Calculations on the (0001) surface of AgCu8 [R-3] (18.8 Å film) with r2SCAN meta-GGA yield a work function φ of 4.8 eV.
With r2SCAN meta-GGA, we obtain for a neutral Sn vacancy in La4Ga3Sn [Pmm2] (32-atom cell, from the pure elements) an E_form of 3.1 eV.
With r2SCAN meta-GGA, we obtain for the Sr3Cd2P4(010) surface [C2/m, #12] (6.4 Å film) (remark: doubtful: the cells may differ in a second way, such as a distortion that only some of them made, so their differences needn't come from the stated change) a shortest interatomic distance of 2.092 Å.
Calculations on Co2AgAl4 [R3m, #160] with EAM (force field) (remark: doubtful: it relaxed to a cell whose proportions differ from the given one's by over 8%) yield a compression modulus of 102 GPa.
With r2SCAN+rVV10, we obtain for Pb substituting for Al in InAlB4N6 [P3m1] (1 in 4) (remark: doubtful) a net spin magnetisation per cell of 0.125 μ_B and a highest spin moment of any atom of 0.096 μ_B.
With r2SCAN meta-GGA, we obtain for Y_i[0] in Y2Cu2Ga [C2/m, #12] (35-atom cell) a density of states N(E) averaged over approximately E_F ± 0.4 eV of 0.697 states/eV per atom.
Calculations on the (001) surface of SrPO3F [P21/c] (6.9 Å film) with r2SCAN+D3(BJ)-ATM yield a CBM depth below vacuum of 1.4 eV.
With HSE06 hybrid DFT, we obtain for cubic BaFeO3 a density of states N(E) averaged over approximately E_F ± 0.4 eV of 0.091 states/eV per atom and a highest spin moment of any atom of 3.723 μ_B.
Experiment gives undoped GaAs0.4P0.6 (alloy, F-43m) a band gap of 2.1 eV (300 K). With vdW-DF-C09, we obtain for Te_As (site 2 of 2) in Ga5P3As2 [Cm, #8] (1 in 6) a computed largest E_g near the Fermi energy of 1.164 eV and a computed energy separation between the highest filled and lowest empty states of 0.000 eV.
Calculations on a neutral Zr-on-Ba antisite in Ba2LaZrO6 [C2/m] (30-atom cell, from the pure elements) with PET-MAD-S 1.6 (machine-learned potential) yield an E_form of -5.9 eV.
Calculations on the Pt2Au2Cu3(010) surface [P-1, #2] (10.7 Å film) with HSE06 hybrid DFT (remark: doubtful: it includes the strain energy of another functional's geometry) yield a γ_surf of 1.3 J/m^2.
Calculations on Sc5Ir6Sn [C2/m] with OFR2 yield a density of states N(E) averaged over approximately E_F ± 0.4 eV of 0.319 states/eV per atom.